Calculated properties

We ran PBE0@PBE on Li3AlAs2Mo2O14 in P-1 (uniaxially strained by -2.4% along [001]) and found that its calculated smallest direct gap is 5.458 eV. When PtNiSi2 in Pmc21 (-2.25% (001) biaxial strain) is calculated with PET-OMat-S (machine-learned potential), the volume is 13.4 Å³/atom. We ran DFT (r2SCAN) on C7Si5 in C2 and found that its volume is 9.8 Å³/atom. When Ti4S5Se3 in P3m1 (P3m1 order with 25% unlike pairs) is calculated with DFT (r2SCAN), the calculated band gap is 0.00 eV. We ran DFT-LDA on Ge2BiSbTe5 in P1 (P1 chemical order, 67% hetero-pairs) (remark: doubtful: it includes the strain energy of another functional's geometry) and found that its energy of formation is -0.08 eV/atom. When BiCuSeO in P4/nmm (-2% (110) biaxial strain) is calculated with vdW-DF, the volume is 18.6 Å³/atom. When Na2IrO3 in C2/m (+2.4% uniaxial strain along [010]) is calculated with DFT (r2SCAN), the calculated band gap is 0.00 eV. In the lab, unstrained Na2IrO3 (monoclinic layered honeycomb, C2/m) shows a band gap of 0.34 eV (single crystal, 130 K, angle-integrated photoemission with in-situ potassium deposition). When CdMg2ZnO4 in Pm is calculated with DFT (PBEsol), the shortest distance from O to its first shell of neighbours is 1.929 Å and the longest distance from O to its first shell of neighbours is 2.213 Å. We ran PET-OMat-S (machine-learned potential) on Sn2CGe in Cm (remark: without LO-TO splitting) and found that its top optical phonon is 515 cm-1. When Pt4GeSi in P-6m2 is calculated with SevenNet-0 (machine-learned potential) (remark: doubtful: it relaxed to a cell whose proportions differ from the given one's by over 8%; without LO-TO splitting), the top optical phonon is 229 cm-1. We ran DFT-LDA on ZnMn2O4 in Imma (+1% biaxial strain in the (001) plane, other dimensions held) and found that its net moment is 0.29 μB/atom. We ran PBE+U on Zr2Ni3O8 in C2/c and found that its energy of formation is -2.27 eV/atom. We ran DFT (PBEsol) on Au2AgSn in P-6m2 and found that its density is 12.20 g/cm³. We ran DFT (PBE) on BiMnO3 in R3m (-3% (11-20) biaxial strain) (remark: doubtful) and found that its energy relative to the unstrained cell is 14.18 meV/atom. When SrCaO2 in Pnma is calculated with DFT (PBE), the mean electron mass is 0.43 m_e. When CdZnAsI in R3m (-3% (0001) biaxial strain) is calculated with DFT-LDA, the lowest optical phonon at the zone centre (negative if imaginary) is 29.83 cm⁻¹.